Calculated properties

compound, symmetry, system, theory, result, experiment
tetragonal Li1 O2 Sc1, "P4₁2₁2, tetragonal", "(001) surface, 8.2 Å thick layer", DFT-PBEsol, calculated energy band gap 3.5 eV, -
tetragonal C1 N1 Zr2, "P4/mmm, tetragonal", "(110) surface, 4.6 Å thick layer", DFT (r2SCAN), electronic density of states near the Fermi level (within about 0.2 eV) 0.338 states/eV per atom, -
orthorhombic Cl1 K2 P1 Pb1, "Cmmm, orthorhombic", -, DFT (r2SCAN), a-axis lattice constant 6.392 angstrom; b-axis lattice constant 10.08 angstrom; unit-cell parameter c 5.182 angstrom; mass density 3.500 g/cm3; average distance from each atom to its closest neighbor 2.890 angstrom; shortest interatomic distance 2.591 angstrom, -
trigonal As2 Co1 Ni1, "P3̄m1, trigonal", -, DFT (r2SCAN), mean atomic volume 14 Å3/atom, -
FeAlF5, Immm, "(100) surface, 9.0 Å film", DFT-PBEsol, surface energy per unit area 0.7 J/m2, -
orthorhombic MnP, Pnma, -, DFT-PBE, a-axis lattice constant 5.186 angstrom; b-axis lattice constant 3.154 angstrom; unit-cell parameter c 5.841 angstrom; mass density 5.971 g/cm3; average distance from each atom to its closest neighbor 2.262 angstrom; shortest interatomic distance 2.262 angstrom, "a = 5.26, b = 3.173, c = 5.916 Å (diffraction, on the paper's own axes), density = 5.776 g/cm³ (X-ray)"
ThPd, Pnma, -, DFT (r2SCAN), calculated energy band gap 0.0 eV, -
rhombohedral Al1 In1 S3, "R3̄, rhombohedral", -, DFT-PBE, calculated maximum bandgap in the neighbourhood of the Fermi energy 1.255 eV; calculated occupied-unoccupied gap 1.255 eV, -